First-principles data

crystal  symmetry  system  theory  result  measured
InSi2TaO8  I-4m2  -  GGA-PBEsol  hole mass (harmonic mean over directions) 2.485 m_e  -
Hf2Nb  P-3m1  at 2 GPa  GGA-PBE  change in volume -1.623 %  -
lead(II) titanate  Amm2  -  GW (G0W0 from PBE)  theoretical smallest direct gap 4.333 eV  -
hcp lanthanum metal  P63/mmc  under biaxial strain of +1.6% in the (0001) plane, other dimensions fixed  LDA  density of states within about 0.2 eV of the Fermi level 1.825 states/eV per atom; mean Fermi velocity 3.761 10⁵ m/s; energy relative to the unstrained cell 3.151 meV/atom; mean in-plane stress, positive in tension 0.888 GPa  -
SrCo2P2  I4/mmm  +1.6% strain applied along the [001] axis  GGA-PBE  density of states within about 0.2 eV of the Fermi level 0.734 states/eV per atom; spin polarisation near the Fermi level 32.86 %; largest spin moment on one atom 0.290 μB  -
Mg2AsCl  R3m  +0.75% strain applied along the [0001] axis  GGA-PBE  energy relative to the unstrained cell 0.082 meV/atom; uniaxial stress, positive in tension 0.147 GPa  -
Ruddlesden-Popper barium orthoplumbate  I4/mmm  -  GGA-PBE  volume 18.9 Å³ per atom  volume 17.53 Å³/atom (diffraction)
Pb2Sn2S3Se  Cm  -  GGA-PBEsol  energy of formation -0.50 eV per atom  -